FeCoSn<sub>2</sub> (space group P2<sub>1</sub>, #4) was studied in LDA (remark: doubtful: it includes the strain energy of another functional's geometry), where its E<sub>f</sub> equals 0.13 eV per atom.
Within PET-OMat-S (machine-learned potential), Ba<sub>2</sub>Hf<sub>2</sub>P<sub>3</sub>Br<sub>3</sub> (space group P-6m2, #187) is found to have an E<sub>f</sub> of -1.23 eV per atom.
GaAl<sub>3</sub>Sb<sub>4</sub> (space group Cm, #8) was studied in PBEsol, where its average volume per atom equals 29.2 Å³/atom.
Within PBEsol, RbKO (space group P4/nmm, #129) is found to have an average volume per atom of 23.5 Å³/atom.
Mg2SiO4 (space group I4/mmm) (at 5 GPa) was studied in PBE, where its computed lowest direct bandgap equals 4.501 eV. As measured, Mg2SiO4 (forsterite, Pnma) at ambient pressure has a band gap of 8.7 eV (300 K, normal-incidence specular reflectance).
Within rev-vdW-DF2, SnGeSe<sub>2</sub> (space group Pmn2<sub>1</sub>, #31) (+1.2% equibiaxial strain in (010)) is found to have a longest Se–X distance (X = first-shell neighbor) of 2.812 angstrom and a lattice strain perpendicular to the (010) planes of -0.611 %.
GeSi<sub>3</sub> (space group P-6m2, #187) (+1.5% equibiaxial strain in (11-20)) was studied in PBEsol, where its lattice strain perpendicular to the (11-20) planes equals -0.665 %.
CrSb (space group P63/mmc) (on the lattice of CrAs) was studied in LDA, where its computed band gap equals 0.00 eV.
Within SevenNet-0 (machine-learned potential), Pb3SnS4 (space group P4/mmm) is found to have a bulk modulus B of 50 GPa.
Within GFN1-xTB (tight binding), RuCo<sub>2</sub>NiSi<sub>8</sub> (space group C2/m, #12) is found to have an average volume per atom of 14.6 Å³/atom.
Mn<sub>2</sub>CoNiSb<sub>2</sub> (space group R3m, #160) (pressure: 12 GPa) was studied in PBE, where its magnetic moment per atom equals 1.17 Bohr magnetons per atom.
ZrNbN<sub>2</sub> (space group P-3m1, #164) was studied in PBEsol, where its N(E) within ~0.2 eV of E<sub>F</sub> equals 0.495 states/eV per atom and its Fermi velocity averaged over the Fermi surface equals 4.055 10⁵ m/s.
Ta<sub>3</sub>Ge<sub>4</sub>Si<sub>2</sub> (space group C222, #21) (uniaxially strained by +1% along [001]) was studied in PET-MAD-S 1.6 (machine-learned potential), where its average volume per atom equals 15.4 Å³/atom.
Within PBEsol, alpha-ytterbium dihydride (uniaxially strained by -1% along [100]) is found to have an average volume per atom of 10.6 Å³/atom. Measurements on unstrained YbH2 (Pnma) find a volume of 11.78 Å³/atom (diffraction).
Within PET-OMAD-S (machine-learned potential), Hf<sub>2</sub>VC<sub>3</sub> (space group C2/m, #12) (uniaxially strained by -2% along [010]) is found to have an average volume per atom of 10.9 Å³/atom.
Within MACE-MPA-0 (machine-learned potential), In<sub>6</sub>PAs<sub>5</sub> (space group Cm, #8) (-4.5% biaxial strain parallel to (100), zero out-of-plane strain) is found to have an energy relative to the unstrained structure of 48.48 meV atom⁻¹ and an average in-plane stress (tensile positive) of -6.515 GPa.
NaAlNBr (space group R3m, #160) was studied in vdW-DF-cx, where its computed band gap equals 0.00 eV.
Within rev-vdW-DF2, MoN (space group I4/mmm) is found to have a N(E) within ~0.2 eV of E<sub>F</sub> of 0.463 states/eV per atom, a Fermi velocity averaged over the Fermi surface of 4.806 10⁵ m/s and a total energy with respect to the NiAs structure type of 283.1 meV atom⁻¹.
Within PBEsol+D3, a 2D slab of gallium telluride (GaTe) (+4% in-plane uniaxial strain perpendicular to the shortest lattice vector, other dimensions fixed) is found to have a VBM depth below vacuum of 5.23 eV.
Within PBE, Si<sub>2</sub>GeO<sub>6</sub> (space group C222, #21) (uniaxially strained by +2% along [100]) (remark: doubtful) is found to have a harmonic average of the effective mass of holes over crystal directions of 2.775 m₀.
Within GFN1-xTB (tight binding), SiSn (space group P6<sub>3</sub>mc, #186) is found to have a S-wave velocity of the polycrystalline material of 2.238 km/s and an elastic Debye temperature θ<sub>D</sub> of 248.0 K.
A 2D slab of MnPTe<sub>3</sub> (in-plane ε<sub>xx</sub> = ε<sub>yy</sub> = -1.5%) was studied in LDA, where its magnetic moment per atom equals 0.31 Bohr magnetons per atom.
Within HSE06@PBE, hexagonal lanthanum oxide (space group P-3m1, #164) (-1% equibiaxial strain in (0001)) is found to have a computed band gap of 5.79 eV. In experiments on unstrained La2O3 (P-3m1), the band gap is 5.5 eV (optical edge).
Within SevenNet-0 (machine-learned potential), HfNbN2 (space group P-6m2) (remark: without LO-TO splitting) is found to have an ω<sub>max</sub>(Γ) of 604 cm-1.